DFT results

formula & space group & system & theory & result & experiment \\
\hline
Rb2MgH2F2 & I4/mmm & - & r2SCAN & optical dielectric constant calculated with r2SCAN 2.48 & - \\
Sc2CS & R-3m & - & r2SCAN+rVV10 & magnetic moment 0.0 μ_B/atom & - \\
BiRhO3 & Pnma & - & r2SCAN & volume 12 A^3/atom & - \\
Hg2Pb & Cmmm & - & r2SCAN & calculated bandgap energy 0.0 eV & - \\
ScRhPdPb & F-43m & temperature: 300 & self-consistent phonons (a learned potential corrected by PBEsol, on DFT's structure as the potential relaxed it when warm) & lowest static phonon frequency in the superlattice at 300 K (SCPH, PBEsol-corrected potential) -14 cm^-1; static ω_min of the cell-doubling modes (SCPH, 300 K, PBEsol-corrected potential) 40 cm^-1; static frequency of the lowest zone-center optical phonon at 300 K (SCPH, PBEsol-corrected potential) 94 cm^-1; anharmonicity measure σ at 300 K (SCPH, PBEsol-corrected potential) 0.36; volume per atom at 300 K (SCPH, PBEsol-corrected ML potential) 17.59 A^3/atom; temperature above which SCPH gives no imaginary phonon modes (PBEsol-corrected potential) 710 K & - \\
LuScW2N6 & Cm & - & r2SCAN+rVV10 & static relative permittivity 60 & - \\
delafossite copper gallium oxide & R-3m & - & r2SCAN+rVV10 & density 6.36 g/cm^3; formation energy with respect to competing phases -13 meV per atom; cohesive energy per atom 4.77 eV/atom & density 6.034 g/cm³ (X-ray) \\
Pd2HgPb & Fm-3m & - & r2SCAN & solar absorptance of a flat surface 36 %; localised surface plasmon Q factor (−ε1/ε2) for 633 nm light 0.48; reflectance at 633 nm 63 %; light transmittance τv of a layer of thickness 10 nm under daylight illumination 29 % & - \\
lithium sulfide (Li2S) & Pnma & - & r2SCAN+D4 & volume 14 A^3/atom & Li2S (Fm-3m): volume 15.62 Å³/atom (diffraction) \\
NaLi2PtH3 & P4/mmm & - & r2SCAN & density 5.09 g/cm^3; formation energy with respect to competing phases 18 meV per atom; cohesive energy per atom 2.88 eV/atom; total density of states (TDOS) at EF 0.06 per eV per atom & - \\
BaCuTeF & P4/nmm & - & r2SCAN+rVV10 & density 6.40 g/cm^3; formation energy with respect to competing phases -30 meV per atom; cohesive energy per atom 4.60 eV/atom & - \\
Ga3Al2SiSb4 & P1 & - & PBEsol, quasi-harmonic to first order & DFT-PBEsol average linear TEC in the range 300–1000 K 5.8 ppm/°C; average linear thermal expansion coefficient at 300 K (PBEsol) 5.1 ppm/°C; GGA-PBEsol mean Grüneisen coefficient at 300 K 0.58; thermal pressure coefficient αK_T at 300 K (PBEsol) 0.83 MPa/K & - \\